First-principles data

crystal, space group, system, method, remark, volume [Å³ per atom], experimental value
In₃Te₂, #166, at 3 GPa, PBEsol, -, 27.8, -
C₁₆H₆S₆, #15, -, rVV10, -, 12.6, "volume = 12.73 Å³/atom (160 K, diffraction)"
GaInFe₄N₂, #187, -, LDA, doubtful, 10.6, -
LaNaK₂F₆, #87, -, PET-MAD-S 1.6 (machine-learned potential), -, 17.6, -
CuPtBa₂, #160, -, HSE06, -, 37.9, -
ScYH₂ClI₃, #156, -, rVV10, -, 23.7, -
C4H3N3, Pc, -, HSE06+D3, -, 10.9, "volume = 10.74 Å³/atom (158 K, diffraction)"
HfSrBaS₄, #65, -, HSE06, -, 26.7, -
V2Nb2C3, C2/m, -, PET-MAD-S 1.6 (machine-learned potential), -, 11.3, -
Ba2CuOsO6, I4/m, -1.5% biaxial strain in the (001) plane, SevenNet-l3i5 (machine-learned potential), -, 14.1, -
carbon dioxide-I, -, -, HSE06+D3, -, 15.3, "volume = 14.82 Å³/atom (150 K, diffraction)"
SrCaMgAl7, P-4m2, at 4 GPa, PBEsol, -, 20.5, -
Mg2PN3, Cmc21, +2.4% uniaxial strain along [010], PET-OMAD-S (machine-learned potential), -, 10.9, unstrained Mg2PN3 (Cmc21): volume = 10.87 Å³/atom (diffraction)
Ba2CaRuSe6, I4/m, -, MACE-MPA-0 (machine-learned potential), -, 28.4, -
Zr₂Te, #194, -, r2SCAN, -, 24.6, -
Al₆CoRu₅, #65, -, PBEsol, -, 12.9, -
Ag3NO3Se, R3c, -, r2SCAN, -, 14.9, -
SrZnF4, I41/a, -, PBEsol, -, 14.3, volume = 14.42 Å³/atom (diffraction)
auric chloride (AuCl₃), #14, -1.5% uniaxial strain along [100], HSE06+D3, -, 28.2, unstrained AuCl3 (P21/c): volume = 26.81 Å³/atom (diffraction)
W2TiS2Se4, P3m1, -3.6% uniaxial strain along [11-20], r2SCAN+D3(BJ), -, 20.1, -
Pb3S2Te, C2/c, -, optPBE-vdW, -, 30.2, -
GaNCl, C2/m, -, r2SCAN+rVV10, doubtful, 25.6, -
W3CrO12, Cm, +3% biaxial strain in the (001) plane, MACE-MPA-0 (machine-learned potential), -, 14.9, -
CdCaC₂O₆, #148, -, r2SCAN+D3(BJ), -, 11.7, -